Cu<sub>2</sub>LiS<sub>4</sub>V in P222; DFT-HSE06; computed bandgap 2.03 eV
pyrite-type CdSe<sub>2</sub>, wavelength: 630, thickness: 500, diameter: 5, bias: 0, gap: HSE06, bands: semilocal; AMSET (on r²SCAN's bands); photodiode electron mobility μ<sub>n</sub> 30.7 cm²/(V s); photodiode hole mobility μ<sub>h</sub> 35.9 cm²/(V s)
Ga<sub>2</sub>N<sub>4</sub>SnZn in P-42m, temperature: 300, grain: 20; Boltzmann equation in PET-MAD, on a structure that the potential relaxed and DFT didn't; ratio of coherences' conductivity κ<sub>C</sub> to total lattice thermal conductivity at 300 K (Boltzmann equation, machine-learned force field) 0.17 %; fraction of the scattering of heat-carrying phonons arising from four-phonon (4ph) processes at 300 K in a Boltzmann transport calculation with a machine learning interatomic potential (MLIP) 4.6 %; MLIP-BTE mean free path Λ<sub>50</sub> at 50% thermal conductivity accumulation at 300 K 239.2 nm; lattice thermal conductivity along the a axis at 300 K from the Boltzmann transport equation with a machine learning interatomic potential 74.71 W/m-K; lattice contribution to the thermal conductivity along b at 300 K (Boltzmann transport, ML interatomic potential) 74.71 W/m-K; c-axis κ<sub>lat</sub> at 300 K from Boltzmann transport with a machine-learned force field 73.15 W/m-K
Ba<sub>2</sub>GeS<sub>10</sub>Sb<sub>4</sub> in P4<sub>2</sub>/mbc; r²SCAN+rVV10; computed bandgap 1.41 eV
B<sub>2</sub>F<sub>2</sub>O<sub>7</sub>P<sub>2</sub> in P-1; DFT-r2SCAN; net magnetization 0.00 Bohr magnetons per atom
Hf4Si3AsTe4 in P-42m; DFT-r2SCAN; volume per atom 23.4 Å³/atom
GeMnPa in C2/m; DFT-r2SCAN; formation energy -0.37 eV/atom
LiIn3AlGeSb3 in Cm; DFT-r2SCAN; D<sub>calc</sub> 5.17 g/cm³; formation energy with respect to competing phases 28 meV atom⁻¹; atomization energy per atom 2.91 eV/atom
epsilon-Ag<sub>3</sub>Sn; DFT-r2SCAN; formation energy 0.02 eV/atom; vs measured: formation enthalpy = -18.76 kJ/mol (298.15 K, solid-state EMF at 327-427 K)
C<sub>4</sub>GaTi<sub>3</sub> in Pm-3m; DFT-r2SCAN; shear modulus 150 GPa; elastic modulus (E) 372 GPa
Nb<sub>2</sub>Ni<sub>4</sub>O<sub>9</sub> in P-3c1; r²SCAN+U; net magnetization 0.00 Bohr magnetons per atom
GeTe (germanium telluride) in Pnma, (100) face; r²SCAN+D4; E<sub>surf</sub> 0.19 J/m²
InMg<sub>2</sub>O<sub>6</sub>Ta in R3, temperature: 300; Boltzmann equation in PET-MAD, on a structure that the potential relaxed and DFT didn't; ratio of coherences' conductivity κ<sub>C</sub> to total lattice thermal conductivity at 300 K (Boltzmann equation, machine-learned force field) 3.59 %; fraction of the scattering of heat-carrying phonons arising from four-phonon (4ph) processes at 300 K in a Boltzmann transport calculation with a machine learning interatomic potential (MLIP) 3.3 %; MLIP-BTE mean free path Λ<sub>50</sub> at 50% thermal conductivity accumulation at 300 K 53.0 nm; lattice thermal conductivity along the a axis at 300 K from the Boltzmann transport equation with a machine learning interatomic potential 8.26 W/m-K; lattice contribution to the thermal conductivity along b at 300 K (Boltzmann transport, ML interatomic potential) 8.26 W/m-K; c-axis κ<sub>lat</sub> at 300 K from Boltzmann transport with a machine-learned force field 9.67 W/m-K
O<sub>12</sub>Po<sub>4</sub>Rb<sub>3</sub> in Im-3m; PBEsol with the coupling to phonons; γ 9.41 mJ/(mol K²)
B<sub>2</sub>C<sub>2</sub>OTi<sub>4</sub> in P-3m1; phonons alone in PBEsol, at 300 K; electron mean free path λ (300 K) 15.2 nm
IrLaSSe<sub>2</sub> in Pnma; HSE06+D3; formation energy -1.50 eV/atom